First-principles data

Q: What does PBEsol give for monoclinic FeAu2Cu in No. 12 (pressurized to 3 GPa)?
A: The volume is 14.5 Å³/atom.

Q: What does PBE give for HfO2 in P42/nmc?
A: The volume is 11.4 Å³/atom.
Experimentally, HfO2 (P21/c) has a volume of 11.53 Å³/atom (diffraction).

Q: What does LDA give for monoclinic TaNb3C2N2 in No. 8 (+2% strain applied along the [010] axis)?
A: The density of states within about 0.2 eV of the Fermi level is 0.424 states/eV per atom, the energy relative to the unstrained cell is 1.694 meV/atom and the uniaxial stress, positive in tension is 2.281 GPa.

Q: What does WC give for cubic Fe5NiO8 in No. 216 (remark: doubtful: it includes the strain energy of another functional's geometry)?
A: The formation energy is -1.18 eV/atom.

Task: estimate the TPSS result for TaNbP2 in R-3m (remark: doubtful).
Answer: mean Fermi velocity 5.879 10⁵ m/s

Task: estimate the PBE result for titanium mononitride (+3% biaxial strain parallel to (001)).
Answer: lowest optical phonon at the zone centre (negative if imaginary) 416.1 cm⁻¹

Q: What does HSE06 give for monoclinic ZrPtS4 in No. 10 (-3% biaxial strain parallel to (100))?
A: The calculated band gap is 1.09 eV.

Task: estimate the PBE result for Li3FeN2 in Ibam (+3.6% shear strain between [001] and [100]).
Answer: calculated band gap 0.00 eV

Task: estimate the r2SCAN result for trigonal Cu2CdSnO4 in No. 164.
Answer: density of states within about 0.2 eV of the Fermi level 0.342 states/eV per atom, spin polarisation near the Fermi level -64.66 % and largest spin moment on one atom 0.179 μB

Q: What does PBEsol give for cubic europium disilicide in No. 213?
A: The magnetic moment is 2.32 μB/atom.

Task: estimate the PBEsol result for rhombohedral RbClF2 in No. 166.
Answer: elastic constant C33 53.10 GPa, elastic constant C44 11.24 GPa, Poisson's ratio (Hill average) 0.295, longitudinal speed of sound in a polycrystal 3.184 km/s, transverse speed of sound in a polycrystal 1.718 km/s and elastic Debye temperature 214.1 K

Task: estimate the PBE+U result for cubic Na2KTlF6 in No. 225.
Answer: electron effective mass 0.65 m_e

Q: What does PBEsol give for rock-salt indium(III) arsenide (-0.8% strain applied along the [110] axis)?
A: The density of states within about 0.2 eV of the Fermi level is 0.557 states/eV per atom, the mean Fermi velocity is 8.512 10⁵ m/s, the energy relative to the unstrained cell is 0.354 meV/atom and the uniaxial stress, positive in tension is -0.610 GPa.

Q: What does r2SCAN give for TaVNbCN2 in Amm2 (+3% biaxial strain in the (010) plane)?
A: The lattice constant a is 5.819 Å, the lattice constant b is 8.858 Å, the lattice constant c is 5.270 Å, the density is 8.922 g/cm³, the mean distance to the nearest neighbour is 2.074 Å and the shortest distance from Ta to its first shell of neighbours is 2.188 Å.

Q: What does SevenNet-l3i5 (machine-learned potential) give for hexagonal Ir11Ni in No. 187 (+2.4% strain applied along the [1-100] axis)?
A: The volume is 14.5 Å³/atom.

Q: What does r2SCAN+D3(BJ) give for a two-dimensional structure of antimony(III) selenide?
A: The electron affinity is 4.65 eV.

Task: estimate the PBE0@PBE result for zinc-blende AlP in F-43m.
Answer: calculated band gap 2.92 eV
Experimentally, AlP (F-43m) has a band gap of 2.45 eV (300 K, indirect).

Task: estimate the PBEsol result for Suzuki-type Li6MgCl8 in Fm-3m.
Answer: formation energy -1.90 eV/atom

Q: What does PBEsol give for trigonal Mo2ZrN3 in No. 164 (+2% biaxial strain parallel to (0001))?
A: The density of states within about 0.4 eV of the Fermi level is 0.578 states/eV per atom.

Q: What does PBEsol give for tetragonal LaMnAg2 in No. 123?
A: The density of states within about 0.2 eV of the Fermi level is 0.730 states/eV per atom, the mean Fermi velocity is 4.095 10⁵ m/s, the spin polarisation near the Fermi level is -19.71 % and the largest spin moment on one atom is 3.891 μB.

Task: estimate the PBE result for CoCuSbP in P3m1.
Answer: lattice constant a 3.691 Å, lattice constant c 5.427 Å, density 7.139 g/cm³, mean distance to the nearest neighbour 2.376 Å, shortest distance from Co to its first shell of neighbours 2.274 Å and longest distance from Co to its first shell of neighbours 2.574 Å

Task: estimate the PBE+D3(BJ) result for trigonal HfReS2Se2 in No. 156 (-1.5% biaxial strain parallel to (0001)).
Answer: lattice constant a 3.379 Å, lattice constant c 12.11 Å, density 8.137 g/cm³, mean distance to the nearest neighbour 2.497 Å, shortest distance from Hf to its first shell of neighbours 2.509 Å and longest distance from Hf to its first shell of neighbours 2.635 Å

Task: estimate the r2SCAN result for orthorhombic PtCuGe2 in No. 58 (remark: doubtful: it includes the strain energy of another functional's geometry).
Answer: formation energy -0.22 eV/atom

Task: estimate the PBE+D3(BJ)+U result for Cu4O2SeS in P2 (-1.5% biaxial strain in the (001) plane).
Answer: calculated band gap 0.00 eV

Q: What does PBE give for VZrC2 in R-3m?
A: The density is 6.306 g/cm³, the mean distance to the nearest neighbour is 2.184 Å, the lattice constant a is 3.143 Å, the lattice constant c is 15.34 Å and the mean distance from the V site to its 6 nearest neighbours is 2.145 Å.

Q: What does r2SCAN give for orthorhombic BaHgGeSe4 in No. 40 ([001]–[010] shear strain: +1.8%)?
A: The mean distance to the nearest neighbour is 2.531 Å, the shortest distance from Se to its first shell of neighbours is 2.326 Å and the longest distance from Se to its first shell of neighbours is 2.573 Å.

Q: What does Stillinger-Weber (force field) give for rhombohedral Zn5SSe2Te2 in No. 160 (-1.2% strain applied along the [11-20] axis)?
A: The volume is 24.5 Å³/atom.

Task: estimate the rev-vdW-DF2 result for rhombohedral NbPC in No. 166.
Answer: volume 13.1 Å³/atom

Task: estimate the MS2 result for cubic magnesium metavanadate in No. 225.
Answer: calculated smallest direct gap 0.212 eV

Task: estimate the PBE result for orthorhombic LaCrZnAl3 in No. 51.
Answer: lattice constant a 7.758 Å, lattice constant b 4.206 Å and lattice constant c 7.057 Å

Q: What does r2SCAN+D3(BJ) give for monoclinic Cd4SSeTe2 in No. 6?
A: The volume is 30.5 Å³/atom.

Q: What does PBEsol give for monoclinic Li2CdGeO4 in No. 12?
A: The density is 5.327 g/cm³, the mean distance to the nearest neighbour is 1.979 Å, the lattice constant a is 9.856 Å, the lattice constant b is 2.940 Å, the lattice constant c is 5.693 Å and the β of the conventional cell is 96.35 °.